NiCu₅ (C2/m, no. 12) by PBEsol => density of states within about 0.2 eV of the Fermi level 0.445 states/eV per atom
Al₂CS (P3m1, no. 156), -1.6% (112̄0) biaxial strain by PBEsol => volume 15.0 Å³/atom
ZrSe2 (P-3m1) by PBE+D3(BJ) => lowest optical phonon at the zone centre (negative if imaginary) 111.7 cm⁻¹
Co₃Cu₃Cd₂N₂ (P4̄m2, no. 115), +2.4% (001) biaxial strain, out-of-plane dimension fixed by PBE => density of states within about 0.2 eV of the Fermi level 0.496 states/eV per atom, spin polarisation near the Fermi level -48.52 %, largest spin moment on one atom 1.057 μB, energy relative to the unstrained cell 14.66 meV/atom, mean in-plane stress, positive in tension 7.707 GPa
BiScO₃ (Pnma, no. 62), under uniaxial strain of +3% in the [100] direction by PBEsol => longest distance from Sc to its first shell of neighbours 2.153 Å, mean transverse strain -0.911 %
Sb₂Te₃ (R3̄m, no. 166) by SevenNet-l3i5+D3(BJ) (machine-learned potential) => volume 31.4 Å³/atom; vs experiment: volume = 31.24 Å³/atom (diffraction)
BaPbTi₂O₆ (P4/mmm, no. 123), lattice fixed to that of SrPbTi₂O₆ by LDA (VWN) => calculated band gap 1.84 eV
ScInYGaN₄ (P2/m, no. 10) by PBEsol => volume 12.1 Å³/atom
Al₂TaVO₈ (Cm, no. 8) by PBEsol => volume 11.2 Å³/atom
TiO₂-II, -1% (100) biaxial strain by PET-MAD-S 1.6 (machine-learned potential) => volume 10.1 Å³/atom; vs experiment: unstrained TiO2 (P42/mnm): volume = 10.41 Å³/atom (diffraction)
wurtzite ZnS (P6₃mc, no. 186), -1.5% (0001) biaxial strain by PBE => strain normal to the (0001) plane 0.878 %
SnSeTe (R3m), on the lattice of MoSeTe by r2SCAN+rVV10 => calculated band gap 0.00 eV
L10 NiFe by LDA => bulk modulus 246 GPa
L12 Fe3Pt (Pm-3m) by PBEsol => elastic constant C12 175.2 GPa, elastic constant C44 105.2 GPa, largest spin moment on one atom 2.577 μB, Poisson's ratio (Hill average) 0.359, longitudinal speed of sound in a polycrystal 4.727 km/s, transverse speed of sound in a polycrystal 2.217 km/s; vs experiment: ordered moment = 2.7 μB (Cu3Au type, for Fe, 4.2 K, atomically ordered)
ScN (P6₃/mmc, no. 194), atoms initially in the NiAs-type arrangement by PBE0 => calculated smallest direct gap 1.816 eV; vs experiment: ScN (rock-salt, Fm-3m): smallest direct gap = 2.1 eV
In₂AlBi₃ (P3m1, no. 156) by PBE => density 6.513 g/cm³, mean distance to the nearest neighbour 2.867 Å, lattice constant a 4.735 Å, lattice constant c 11.60 Å, mean distance from the Bi site to its 4 nearest neighbours 2.901 Å
CaTlFeF₆ (P3̄1c, no. 163) by PBE+U => largest spin moment on one atom 4.420 μB
Sb₂S₂Te (I4/mmm, no. 139) by TPSS => calculated band gap 0.00 eV
Na₆Te₂O₈FCl (Fm3̄m, no. 225) by PBEsol => volume 17.2 Å³/atom
Mo2SSe3 (P-3m1) by PBE+D3(BJ) => density 6.678 g/cm³, mean distance to the nearest neighbour 2.486 Å, lattice constant a 3.244 Å, lattice constant c 25.14 Å, mean distance from the Mo site to its 6 nearest neighbours 2.496 Å
Mn₂NiZnAl₄ (Pmmm, no. 47), -4.5% (001) biaxial strain by SevenNet-0 (machine-learned potential) => energy relative to the unstrained cell 27.35 meV/atom, mean in-plane stress, positive in tension -8.536 GPa
TiSnTeSSe2, sheet, +2% biaxial strain in its plane by PBE (remark: doubtful: the gap is so narrow that the bands may be crossed or inverted) => calculated smallest direct gap 0.172 eV
TiPdSi2 (P21/m), +1.2% biaxial strain in the (100) plane by PBEsol => density of states within about 0.2 eV of the Fermi level 0.338 states/eV per atom, energy relative to the unstrained cell 2.173 meV/atom, mean in-plane stress, positive in tension 2.034 GPa
Sr2Mg2CoF10 (C2/m) by PBE+U => formation energy -3.66 eV/atom
AgCu₇O₄ (R3̄m, no. 166) by PBEsol (remark: doubtful) => transverse speed of sound in a polycrystal 0.845 km/s, elastic Debye temperature 121.8 K
Ta₂VTiSi₄ (Pmm2, no. 25), strained +4.5% in shear between [010] and [001] by r2SCAN => density of states within about 0.2 eV of the Fermi level 0.422 states/eV per atom, energy relative to the unstrained cell 12.26 meV/atom, shear stress 5.773 GPa
La₂RuAlO₆ (C2/m, no. 12) by r2SCAN => net magnetic moment 0.10 μB/atom
TiSbSe₂Te₂ (Pm, no. 6) by PBE => calculated band gap 0.00 eV
InGaN2 (R3m) by GFN1-xTB (tight binding) => volume 14.9 Å³/atom
Ti₅Si₃ (P6₃/mcm, no. 193) by PBE (remark: doubtful: it includes the strain energy of another functional's geometry) => formation energy -0.76 eV/atom; vs experiment: formation enthalpy = -580 kJ/mol (Mn5Si3 type, 298 K)
W by PET-OMat-S (machine-learned potential) => volume 16.2 Å³/atom; vs experiment: volume = 15.85 Å³/atom (298 K, diffraction)
LiNbO3-type LiTaO₃, -3% (0001) biaxial strain by HSE06@PBE => calculated smallest direct gap 5.734 eV; vs experiment: unstrained LiTaO3 (R3c): smallest direct gap = 4.9 eV (298 K)